Crystal, Space group, Case, Theory, Remark, Result, lab value
gamma-MoC, P-6m2, -, DFT-PBE, -, bulk modulus 348 GPa, -
epsilon-FeSi, "P213, cubic", "under biaxial strain of +1.6% in the (001) plane, other dimensions fixed", DFT-PBEsol, -, "energy relative to the unstrained cell 8.994 meV/atom; mean in-plane stress, positive in tension 8.268 GPa", -
AuAg3, "P63/mmc, hexagonal", -, r²SCAN+D4, doubtful: it includes the strain energy of another functional's geometry, formation energy -0.1 eV per atom, -
BaCaHfZrO6, "Pmmm, orthorhombic", -, DFT-PBEsol, -, density 6.414 g/cm³; mean distance to the nearest neighbour 2.227 Å; lattice constant a 4.123 Å; lattice constant b 5.837 Å; lattice constant c 5.842 Å; mean distance from the Ca site to its 12 nearest neighbours 2.901 Å, -
TaW2Co8Ni, "Pmm2, orthorhombic", -, DFT-PBE, -, net magnetic moment 0.2 μB per atom, -
CdCl2, "R-3m, rhombohedral", -, HSE06@PBE, -, computed band gap 4.7 eV, "band gap 6.4 eV (single crystal, near-normal-incidence reflectance)"
PbGe2SiO8, "C2, monoclinic", -, DFT-PBE, -, density 4.303 g/cm³; mean distance to the nearest neighbour 1.742 Å; lattice constant a 7.106 Å; lattice constant b 7.111 Å; lattice constant c 7.768 Å; β of the conventional cell 90.27 °, -
CaSnO3, "R3m, rhombohedral", external pressure of 16 GPa, GW (G₀W₀@PBE), -, computed smallest direct gap 6.075 eV, -
B2O3, "R-3c, rhombohedral", under biaxial strain of +1% in the (0001) plane, r²SCAN+rVV10, doubtful, hole mass (harmonic mean over directions) 1.907 m_e, -
h-MgO, P63/mmc, started as P63/mmc, DFT-PBEsol, -, volume 11 Å³ per atom, MgO (Fm-3m): volume 9.34 Å³/atom (diffraction)
ZrNiSi2, "Pmn21, orthorhombic", -, SevenNet-0 (machine-learned potential), -, volume 14 Å³ per atom, -
cubic perovskite PbHfO3, -, -, DFT (LDA), -, lowest optical phonon at the zone centre (negative if imaginary) -122.7 cm⁻¹; mean electronic relative permittivity 6.654; long-wavelength refractive index (mean over directions) 2.579; birefringence (extraordinary less ordinary index) 0.000, -
dhcp Co, P63/mmc, -, vdW-DF-cx, without LO-TO splitting, highest zone-center phonon frequency 241 cm⁻¹, -
GeO2, "P63/mmc, hexagonal", -, DFT-PBEsol, -, density 2.780 g/cm³; mean distance to the nearest neighbour 1.718 Å; lattice constant a 5.613 Å; lattice constant c 9.163 Å; mean distance from the Ge site to its 4 nearest neighbours 1.718 Å, GeO2 (phase not stated): density 4.25 g/cm³
SiC, I-4m2, -2% biaxial strain in the (001) plane, GFN1-xTB (tight binding), -, volume 11 Å³ per atom, "unstrained SiC (24-layer polytype, R3m): volume 10.37 Å³/atom (diffraction)"
Ga5AlAs6, P3m1, -1.6% uniaxial strain along [1-100], GFN1-xTB (tight binding), -, volume 24 Å³ per atom, -